Simulation summary

With r2SCAN meta-GGA, we obtain for Mo10B4AsP (I422, tetragonal) (-1% uniaxial strain along [100]) a volume of 13 Å³/atom. With GGA-PBEsol, we obtain for K2ZrF6 (P-62m, hexagonal) a volume of 14 Å³/atom. In the lab, K2ZrF6 (Cmcm) shows a volume of 14.46 Å³/atom (diffraction). With HSE06 hybrid DFT, we obtain for PbHfS3 (R3c, rhombohedral) (-0.8% biaxial strain in the (0001) plane) a volume of 24 Å³/atom. As measured, unstrained PbHfS3 (Pnma) has a volume of 23.40 Å³/atom (diffraction). Calculations on NiAs-type NbS (-2.25% uniaxial strain along [11-20]) with GGA-PBEsol yield a volume of 15 Å³/atom. When unstrained NbS (P63/mmc) is measured, the volume is 15.42 Å³/atom (diffraction). Calculations on ZrAgSb (Pnma, orthorhombic) with HSE06 hybrid DFT yield a volume of 21 Å³/atom. With DFT-LDA, we obtain for ordered In0.5Ga0.5BN2 (I-42m, tetragonal) a volume of 9 Å³/atom. With r2SCAN meta-GGA, we obtain for PtNi2Ge (I-4m2, tetragonal) a volume of 13 Å³/atom. Calculations on W2B (I4/mcm, tetragonal) (at 3 GPa) with r2SCAN meta-GGA yield a volume of 12 Å³/atom. Experiment gives W2B (I4/mcm) at ambient pressure a volume of 12.26 Å³/atom (diffraction). Calculations on NpBi (Fm-3m) with HSE12s yield a volume of 32 Å³/atom. Calculations on SiH4 (C2/c, monoclinic) (at 4 GPa) with PBEsol+D3 (remark: doubtful: it relaxed to a cell whose proportions differ from the given one's by over 8%) yield a volume of 8 Å³/atom. With PET-MAD-S 1.6+D3(BJ) (machine-learned potential), we obtain for LuBiO4 (I4_1/amd, tetragonal) a volume of 15 Å³/atom. With GGA-PBEsol, we obtain for PtGe4S2Te3 (Cm, monoclinic) a volume of 22 Å³/atom. With PET-OMat-S (machine-learned potential), we obtain for Ag3LaGa2O6 (C2/m, monoclinic) (-1% uniaxial strain along [100]) a volume of 14 Å³/atom. With r2SCAN meta-GGA, we obtain for monoclinic BaBiO3 (C2/m, monoclinic) a volume of 17 Å³/atom. In experiments on it, the volume is 16.51 Å³/atom (diffraction). Calculations on Nb6Cr5Ni (Immm, orthorhombic) with HSE06 hybrid DFT yield a volume of 14 Å³/atom. With r2SCAN meta-GGA, we obtain for Ca2HfTiO6 (I4/m) (at 3 GPa) a volume of 12 Å³/atom. Calculations on ordered Hf0.5Zr0.25Ti0.25N (C2/m, monoclinic) with GGA-PBEsol yield a volume of 11 Å³/atom. With LAK, we obtain for KLaCl4 (P4/mmm, tetragonal) a volume of 29 Å³/atom. Calculations on Ta4VWMn2 (P4/mmm, tetragonal) (+1% biaxial strain in the (001) plane) with GAM yield a volume of 16 Å³/atom. Calculations on NaBaAgTiS4 (I-4, tetragonal) with PET-OMat-S (machine-learned potential) yield a volume of 25 Å³/atom. Calculations on ordered LaCuAl0.5In0.5Ga2 (Pmm2, orthorhombic) (-0.75% biaxial strain in the (100) plane) with HSE06 hybrid DFT yield a volume of 20 Å³/atom. Calculations on Mg5Zn (Amm2, orthorhombic) with HISS yield a volume of 21 Å³/atom. Calculations on ordered ZrS0.5Se1.25Te0.25 (P3m1, trigonal) (-0.75% biaxial strain in the (0001) plane) with r2SCAN+D3(BJ) yield a volume of 25 Å³/atom. With SevenNet-0 (machine-learned potential), we obtain for CaTiBr5 (C2/c, monoclinic) a volume of 33 Å³/atom. With GGA-PBEsol, we obtain for InB6N4As3 (Imm2) (-0.8% biaxial strain in the (010) plane) a volume of 10 Å³/atom. With PET-OMAD-S (machine-learned potential), we obtain for SnC (R3m, rhombohedral) a volume of 16 Å³/atom. Calculations on 2H-YCuO2 (P63/mmc) (-1.5% biaxial strain in the (0001) plane) with GGA-PBEsol yield a volume of 15 Å³/atom. With HSE06 hybrid DFT, we obtain for FePdNi (C2/m, monoclinic) (remark: doubtful: it relaxed to a cell whose proportions differ from the given one's by over 8%) a volume of 13 Å³/atom. With GGA-PBEsol, we obtain for ordered Mg2PdGa0.5Al0.5 (P-6m2, hexagonal) a volume of 18 Å³/atom. Calculations on Nb2InSn3 (Fdd2) with r2SCAN meta-GGA yield a volume of 23 Å³/atom. With rVV10, we obtain for C2H6Cl5SeTa (Cmc2_1, orthorhombic) a volume of 17 Å³/atom. With rVV10, we obtain for SrPtBr6 (R-3m, rhombohedral) a volume of 33 Å³/atom.